Simulation summary

| crystal | space group | theory | remark | theoretical band gap [eV] | measured |
|---|---|---|---|---|---|
| SrCaO$_2$ | P4/mmm | HSE06 | - | 4.9 | - |
| LiNb$_2$O$_5$ | P1 | r2SCAN | - | 0.9 | - |
| Sr4SeS3 | C2/m | r2SCAN | - | 2.8 | - |
| C$_5$H$_{11}$PN$_2$F$_4$ | P$\bar{1}$ | HSE06 | - | 5.0 | - |
| L21 Ni$_2$FeAl | - | r2SCAN | - | 0.0 | - |
| SiSe | Cmc2$_1$ | DD-RSH-CAM with spin-orbit coupling | - | 1.2 | - |
| Sc$_3$InS$_6$ | R3 | HSE06 | - | 2.4 | - |
| Hf$_3$AsN | Cmcm | r2SCAN | - | 0.0 | - |
| CaMnGe | P4/nmm | r2SCAN | - | 0.2 | - |
| Sr3ZnNb2O9 | P-3m1 | HSE06 | - | 4.3 | - |
| Ba(BrO$_3$)$_2$ | C2/c | HSE06 | - | 5.9 | - |
| Al$_2$S$_3$ | R$\bar{3}$c | HSE06 | - | 3.4 | Al2S3 (P61): band gap = 4.1 eV |
| Pr$_2$NiRhO$_6$ | P2$_1$/c | r²SCAN+U | 4f levels left out | 0.3 | - |
| Ba$_3$MgTaNbO$_9$ | P3m1 | r2SCAN | - | 3.5 | - |
| MgIn$_2$GeN$_4$ | I$\bar{4}$ | HSE06 | - | 2.0 | - |
| V$_4$SiTe$_4$Se$_4$ | F$\bar{4}$3m | HSE06 | - | 0.0 | - |
| BiSe$_2$ | C2/m | HSE06 | - | 1.2 | - |
| Ba$_2$BN$_2$Br | R$\bar{3}$m | HSE06 | - | 3.3 | - |
| LiGdMo2O8 | P2/c | r²SCAN+U | - | 3.4 | - |
| CdBeS2 | Pna21 | HSE06 | - | 3.6 | - |
| VO$_2$(B) | C2/m | r²SCAN+U | - | 0.0 | band gap = 0.6 eV (give or take 0.1, in a phase that strain holds, at an unstated temperature, by infrared spectroscopy and ellipsometry, on a twinned crystal) |
| Ba$_6$ZrS$_8$ | Fm$\bar{3}$m | HSE06 | - | 3.2 | - |
| PbZrO$_4$ | P2/c | r²SCANh | - | 3.2 | - |